{"compound": "Cs2Rb2NBr", "space_group": "Pm", "system": "on the lattice of Cs2Rb2NCl", "method": "GGA-PBEsol", "remark": "doubtful", "DOS within ~0.4 eV of EF [states/eV per atom]": 0.246}
{"compound": "Co7Fe3", "space_group": "Amm2", "system": "under biaxial strain of -1% in the (001) plane", "method": "SevenNet-0 (machine-learned potential)", "energy difference ΔE with respect to the unstrained lattice [meV per atom]": 1.211, "average of the two in-plane principal stresses (tension taken as positive) [GPa]": -1.821}
{"compound": "NaCl-type gadolinium mononitride", "system": "under biaxial strain of +1% in the (110) plane", "method": "GGA-PBE", "largest local magnetic moment (spin contribution) [μ_B]": 6.805, "energy difference ΔE with respect to the unstrained lattice [meV per atom]": 2.835, "average of the two in-plane principal stresses (tension taken as positive) [GPa]": 3.151, "lab value": "GdN (Fm-3m): ordered moment 7 μB (film, 79.4 nm, for Gd, SQUID saturation magnetisation)"}
{"compound": "Nb2LaKO6", "space_group": "P4/mmm", "method": "MACE-MPA-0 (machine-learned potential)", "lowest zone-center optical phonon frequency (negative if imaginary) [cm^-1]": -51.47}